At the DFT-r2SCAN level, HfNbC (Pmn21) shows a volume per atom of 15.2 A^3/atom.

When Rb2S3 (Cmc21) is measured, the volume is 30.28 Å³/atom (diffraction). According to r2SCAN+rVV10, rubidium trisulfide (Cmc21) has a volume per atom of 29.5 A^3/atom.

Experiment gives CdPtF6 (R-3) a volume of 13.82 Å³/atom (diffraction). According to DFT-r2SCAN, CdPtF6 (R-3) has a volume per atom of 13.8 A^3/atom.

At the r2SCAN+rVV10 level, CaAg2Bi2 (Cmcm) shows a volume per atom of 24.9 A^3/atom.

According to r2SCAN+rVV10, Rb2MoAs2O9 (P-1) has a volume per atom of 16.2 A^3/atom.

At the DFT-r2SCAN level, GeNb2O6 (Pnma) shows a volume per atom of 13.7 A^3/atom.

According to r2SCAN+rVV10, Mg2Cd2Te3Se (C2) has a volume per atom of 32.1 A^3/atom.

At the DFT-r2SCAN level, B2 CaCd (Pm-3m) shows a volume per atom of 27.8 A^3/atom.

At the DFT-r2SCAN level, Zr5Ga3 (P63/mcm) shows a volume per atom of 20.4 A^3/atom.

According to r2SCANh, Bi7FeGa16S32 (I4) has a volume per atom of 24.5 A^3/atom.

According to B3LYP, Pb7Ti16O46(CO2) (C2/m) has a volume per atom of 12.4 A^3/atom.

At the DFT-r2SCAN level, FeNiCuGe2 (Pmma) shows a volume per atom of 13.1 A^3/atom.

At the DFT-HSE06 level, BiScO4 (P2/c) shows a volume per atom of 12.5 A^3/atom.

According to r2SCAN+rVV10, Sb4AsTe7 (P-3m1) has a volume per atom of 31.5 A^3/atom.

According to r2SCAN+U, Gd2Ni2O5 (P4/mmm) has a volume per atom of 11.5 A^3/atom.

In the lab, CaV2O4 (Pnma) shows a volume of 10.54 Å³/atom (diffraction). According to r2SCAN+U, CaV2O4 (Fddd) has a volume per atom of 12.0 A^3/atom.